First-principles data

We ran GGA-PBE on RbMnCrF6 [P42/mmc] and found that its total magnetic moment per atom is 0.9 μ_B/atom.

When Nd3Cu3As4 [I-43d] is calculated with r²SCAN+rVV10 (remark: 4f moments left out), the total magnetic moment per atom is 0.0 μ_B/atom.

We ran r²SCAN0 on Cs(PF6)Ar2 [Fm-3m] and found that its total magnetic moment per atom is 0.0 μ_B/atom.

We ran r²SCAN on YbAgSb [Pnma] and found that its total magnetic moment per atom is 0.0 μ_B/atom.

When La2MgGe2 [P4/mbm] is calculated with GGA-PBE, the total magnetic moment per atom is 0.0 μ_B/atom.

We ran r²SCAN+rVV10 on GdBe2 [Fd-3m] and found that its total magnetic moment per atom is 0.0 μ_B/atom.

We ran r²SCAN on CaO3(BrO3) [P21/m] and found that its total magnetic moment per atom is 0.0 μ_B/atom.

We ran r²SCAN on K2NaGaP2 [Ibam] and found that its total magnetic moment per atom is 0.0 μ_B/atom.

When K4MnPd3F12 [P-1] is calculated with HSE06, the total magnetic moment per atom is 0.6 μ_B/atom.

We ran r²SCAN+U+rVV10 on FeMoCl4 [P-42c] and found that its total magnetic moment per atom is 0.0 μ_B/atom.

We ran r²SCAN on PaCuSi [P63/mmc] and found that its total magnetic moment per atom is 0.0 μ_B/atom.

When RbLuW2O8 [C2/c] is calculated with r²SCANh, the total magnetic moment per atom is 0.0 μ_B/atom.

When Fe2SnI8 [C2/m] is calculated with r²SCAN+rVV10, the total magnetic moment per atom is 0.0 μ_B/atom.

We ran r²SCAN on CaCo2RuB2 [Cmmm] and found that its total magnetic moment per atom is 0.0 μ_B/atom.

When MnO(OH) [P21] is calculated with r²SCAN+U+rVV10, the total magnetic moment per atom is 1.0 μ_B/atom.

We ran r²SCAN on BaLa2CoO5 [I4/mcm] and found that its total magnetic moment per atom is 0.0 μ_B/atom.

When Mg7Fe4O8(OH)10 [P-3m1] is calculated with r²SCAN+rVV10, the total magnetic moment per atom is 0.0 μ_B/atom.

We ran r²SCAN on MnFeAs2 [C2/m] and found that its total magnetic moment per atom is 1.4 μ_B/atom.

We ran r²SCAN on PON [R32] and found that its total magnetic moment per atom is 0.0 μ_B/atom.

We ran r²SCAN+rVV10 on CaTiGe3O9 [P-6c2] and found that its total magnetic moment per atom is 0.0 μ_B/atom.

We ran GGA-PBE on CsKIBr [Pmmn] and found that its total magnetic moment per atom is 0.0 μ_B/atom.

We ran r²SCAN on CrS [R3m] and found that its total magnetic moment per atom is 0.0 μ_B/atom.

When RbSbTeO6 [Imma] is calculated with GGA-PBE, the total magnetic moment per atom is 0.0 μ_B/atom.

We ran GGA-PBEsol on BaPt3ZnSi4 [Cmcm] and found that its total magnetic moment per atom is 0.0 μ_B/atom.

We ran r²SCAN on SrAgP [P63/mmc] and found that its total magnetic moment per atom is 0.0 μ_B/atom.

We ran r²SCAN+rVV10 on PdAu2O4 [I41/a] and found that its total magnetic moment per atom is 0.0 μ_B/atom.

We ran GGA-PBE on antiperovskite Sc3PbB and found that its total magnetic moment per atom is 0.0 μ_B/atom.

We ran r²SCAN on YCo4Ga [P-6m2] and found that its total magnetic moment per atom is 0.9 μ_B/atom. Experiment gives YCo4Ga (alloy, P6/mmm) a saturation moment per atom of 0.7167 μB (4 K, magnetisation to 9 T).

When Rb3CoF6 [C2/m] is calculated with r²SCAN+U (remark: the magnetic order is undecided), the total magnetic moment per atom is 0.4 μ_B/atom.

We ran r²SCAN on LiCa2AuO4 [P4/mmm] and found that its total magnetic moment per atom is 0.0 μ_B/atom.

When UN [R-3m] is calculated with r²SCAN, the total magnetic moment per atom is 0.0 μ_B/atom.

We ran PBE+U on MgCdMn2O4 [Cmmm] and found that its total magnetic moment per atom is 0.0 μ_B/atom.